Ge8SSe7 [Pm], +2.4% biaxial strain in the (001) plane
functional: DFT (LDA)
calculated E$_{g}$^dir: 0.723 eV

Mo$_{2}$Se$_{3}$Te [P3m1], (0001) plane strained biaxially by +2.4%
functional: HSE06@PBE
calculated E$_{g}$^dir: 1.416 eV
experimental value: Mo2Se3Te (alloy, P63/mmc): optical gap 1.42 eV (1 layer, photoluminescence peak)

HfSSe, nanosheet
functional: HSE03
calculated E$_{g}$^dir: 2.229 eV

In3AlP2As2 [Pmm2], +3% biaxial strain in the (001) plane
functional: PBE+D3(BJ)
calculated E$_{g}$^dir: 0.522 eV

HgZn$_{3}$S$_{4}$ [P3m1]
functional: PBE+D3(BJ)
calculated E$_{g}$^dir: 0.834 eV

SnZn$_{2}$O$_{3}$ [P6$_{3}$mc]
functional: HSE06@PBE
calculated E$_{g}$^dir: 1.404 eV

MgCdGe$_{2}$O$_{6}$ [R3], under 6 GPa pressure
functional: rSCAN
calculated E$_{g}$^dir: 3.544 eV

ReO3-type WO$_{3}$, (110) plane strained biaxially by -2%
functional: DFT-PBEsol
calculated E$_{g}$^dir: 1.385 eV
experimental value: unstrained WO3 (P21/c): smallest direct gap 3.5 eV (direct optical gap, photoelectrochemical)

ScAlIn$_{2}$O$_{6}$ [R3], (10$\bar{1}$0) plane strained biaxially by +1.2%
functional: B3LYP
calculated E$_{g}$^dir: 4.469 eV

InGaPAs [P3m1]
functional: DFT-HSE06
calculated E$_{g}$^dir: 0.665 eV

fluorite CdF2 [Fm-3m], +2% biaxial strain in the (111) plane
functional: GW (G₀W₀@PBE)
calculated E$_{g}$^dir: 5.973 eV
experimental value: unstrained CdF2 (Fm-3m): smallest direct gap 8.4 eV

Ba$_{2}$AlTaO$_{6}$ [P4/mmm]
functional: DFT-PBEsol
calculated E$_{g}$^dir: 1.274 eV

K$_{3}$TaNb$_{2}$O$_{9}$ [P4mm], +3% uniaxial deformation along [110], cell otherwise fixed
functional: HSE06@PBE
calculated E$_{g}$^dir: 4.002 eV

zinc-blende ZnO
functional: DFT-HSE06
calculated E$_{g}$^dir: 2.291 eV
experimental value: band gap 3.27 eV (zinc blende)

NaInBr4 [P3m1]
functional: optB88-vdW
remark: doubtful: the gap is so narrow that the bands may be crossed or inverted
calculated E$_{g}$^dir: 0.092 eV

PtTe$_{2}$, nanosheet, both in-plane lattice constants changed by +1%
functional: GLLB-SC
calculated E$_{g}$^dir: 1.343 eV

KAsF$_{6}$ [R$\bar{3}$]
functional: HSE06@PBE
calculated E$_{g}$^dir: 8.067 eV

SnO$_{2}$ [P6$_{2}$22]
functional: PBE+D3(BJ)
calculated E$_{g}$^dir: 1.948 eV
experimental value: SnO2 (P42/mnm): band gap 3.6 eV (n-type)

MgGeO$_{3}$ [C2/m], (001) plane strained biaxially by +3%
functional: GLLB-SC
calculated E$_{g}$^dir: 5.101 eV
experimental value: unstrained MgGeO3 (Pbca): optical gap 5.68 eV (polycrystal, 295 K, diffuse reflectance)

AgSeVO5 [Pbcm], +1.5% biaxial strain in the (100) plane
functional: DFT (LDA)
calculated E$_{g}$^dir: 0.338 eV

WMoSe$_{2}$Te$_{2}$ [P$\bar{6}$m2], (0001) plane strained biaxially by -2.4%
functional: r2SCAN+rVV10
calculated E$_{g}$^dir: 0.754 eV

Zn$_{4}$Se$_{3}$Te [P3m1]
functional: PBEsol+D3(BJ)
calculated E$_{g}$^dir: 0.590 eV

rhombohedral double perovskite Ba$_{2}$BiTaO$_{6}$, (10$\bar{1}$0) plane strained biaxially by -1.5%
functional: PBE0@PBE
calculated E$_{g}$^dir: 4.117 eV
experimental value: Ba2BiTaO6 (R-3): band gap 3.2 eV (film, 40 nm, optical absorption)

GaAl$_{4}$P$_{4}$As [R3m]
functional: DFT-r2SCAN
calculated E$_{g}$^dir: 2.271 eV

WMo3S6Se2 [Cm]
functional: HSE06@PBE
calculated E$_{g}$^dir: 1.987 eV

GeSi2N4 [P21/m]
functional: WC
calculated E$_{g}$^dir: 3.843 eV

ZrS2, sheet, -1% biaxial strain in its plane
functional: DFT-PBE
calculated E$_{g}$^dir: 1.675 eV

AlNbO$_{4}$ [P$\bar{4}$m2]
functional: DFT-PBE
calculated E$_{g}$^dir: 2.266 eV

Ga$_{3}$Al$_{2}$Sb$_{5}$ [Imm2]
functional: vdW-DF-C09
calculated E$_{g}$^dir: 0.557 eV
experimental value: Al0.4Ga0.6Sb (alloy, F-43m): band gap 1.16 eV (300 K, cast ingot, p-type 8.6e17 to 2.8e18 cm-3, optical)

InGaAl2N4 [P3m1, trigonal], under uniaxial strain of -1% in the [1-100] direction
functional: DFT-PBEsol
calculated E$_{g}$^dir: 1.169 eV

BaCaTi2O6 [Amm2]
functional: DFT-PBE
calculated E$_{g}$^dir: 2.527 eV

Rb$_{2}$SrGeI$_{6}$ [P4/mmm], under 1.5 GPa pressure
functional: DFT-PBE
calculated E$_{g}$^dir: 1.231 eV